{"compound": "tetragonal TiHfPb2O6", "space_group": "No. 99", "system": "+3% (001) biaxial strain", "method": "WC", "calculated band gap [eV]": 2.3}
{"compound": "tetragonal HfO2", "space_group": "No. 137", "system": "at a pressure of 8 GPa", "measured": "HfO2 (amorphous) at ambient pressure: band gap 5.7 eV (electron energy loss spectroscopy)", "method": "GW (G0W0 from PBE)", "calculated band gap [eV]": 6.3}
{"compound": "cubic TiBaO3", "space_group": "No. 221", "measured": "band gap 3.41 eV (thermal gap from high-temperature equilibrium conductivity (above 600 C), conductivity minimum vs PO2)", "method": "DFT-HSE06", "calculated band gap [eV]": 3.2}
{"compound": "monoclinic Ta2N2PF", "space_group": "No. 7", "method": "PBE+D3(BJ)", "calculated band gap [eV]": 0.0}
{"compound": "double perovskite WMgBa2O6", "space_group": "No. 225", "system": "+1.6% (001) biaxial strain", "method": "optB88-vdW", "calculated band gap [eV]": 2.7}
{"compound": "CaAl2Si2-type BaCd2As2", "space_group": "P-3m1", "measured": "band gap 0.73 eV (powder, photoluminescence)", "method": "HSE06@PBE", "calculated band gap [eV]": 0.7}
{"compound": "trigonal InB5N5P", "space_group": "No. 156", "method": "r²SCAN+rVV10", "calculated band gap [eV]": 0.0}
{"compound": "C15 Laves phase Rh2Ba", "measured": "band gap 0 eV (C15, a metal, no gap)", "method": "DFT-PBE", "calculated band gap [eV]": 0.0}